Computed values

Crystal	Space group	System	Functional	Remark	Result	experiment
hexagonal ReB2	-	uniaxial strain ∥ [1-100]: -2%	LDA	-	density of states within about 0.2 eV of the Fermi level 0.218 states/eV per atom	-
Al5InP2As4	Pmm2, orthorhombic	-2.4% (010) biaxial strain	PET-OMat-S (machine-learned potential)	-	volume 22.7 Å³/atom	-
AlGa2YN4	Pm, monoclinic	-	PET-OMAD-S (machine-learned potential)	-	volume 12.6 Å³/atom	-
Ni2CoRuSi8	Cmmm, orthorhombic	at p = 12 GPa	SCAN	-	volume 12.4 Å³/atom	-
AuGa	Pnma	-	r²SCAN	-	volume 17.7 Å³/atom	volume = 17.14 Å³/atom (diffraction)
AuNaO2	Cmcm, orthorhombic	-	GGA-PBEsol	-	density 7.072 g/cm³; mean distance to the nearest neighbour 2.091 Å; lattice constant a 3.592 Å; lattice constant b 11.21 Å; lattice constant c 5.877 Å; mean distance from the Na site to its 9 nearest neighbours 2.678 Å	-
cinnabar-type HgSe	-	-	HSE	-	theoretical smallest direct gap 1.240 eV	HgSe (F-43m): band gap = 0.0 eV (zero-gap material)
ScMgSe2I	I-4m2, tetragonal	[001]–[100] shear strain: +1.5%	GGA-PBEsol	-	theoretical smallest direct gap 1.769 eV	-
BN	Fmm2	-	HSE	-	theoretical smallest direct gap 5.916 eV	BN (hexagonal (layered), P63/mmc): smallest direct gap = 6.42 eV (film, 300 K, photocurrent excitation spectroscopy)
ZnSe	P63mc	on the lattice of ZnS	MACE-MPA-0+D3(BJ) (machine-learned potential)	-	lowest optical phonon at the zone centre (negative if imaginary) 27.68 cm⁻¹	-
TaHfSi2O8	C2/m, monoclinic	-2.25% (100) biaxial strain	PBE+D3(BJ)	doubtful	density of states within about 0.4 eV of the Fermi level 0.079 states/eV per atom	-
Pr2Co2Al	C2/c	-	GGA-PBE	-	lattice constant a 9.638 Å; lattice constant b 5.662 Å; lattice constant c 7.652 Å; β of the conventional cell 103.5 °	a = 9.595, b = 5.602, c = 7.753 Å (X-ray diffraction, on the paper's own axes)
Cu6NBr3	Fm-3m, cubic	-	PET-OMat-S (machine-learned potential)	-	shear modulus (Hill average) 5.72 GPa; Young's modulus (Hill average) 16.59 GPa; elastic constant C11 73.78 GPa; elastic constant C12 45.01 GPa; elastic constant C44 2.74 GPa; Poisson's ratio (Hill average) 0.449	-
AlCoMnTa	F-43m, cubic	-	LDA	-	lowest optical phonon at the zone centre (negative if imaginary) 205.6 cm⁻¹	-
Sc2GeSiO7	Cm, monoclinic	-1.6% (001) biaxial strain	LDA	-	theoretical band gap 4.47 eV	-
SnZrO4	C2, monoclinic	ε_biax = +1.5% in the (001) plane, all other strains zero	LAK	doubtful: a control may not isolate what it is meant to, or may not be quite as described	hole mass (harmonic mean over directions) 3.445 m_e	-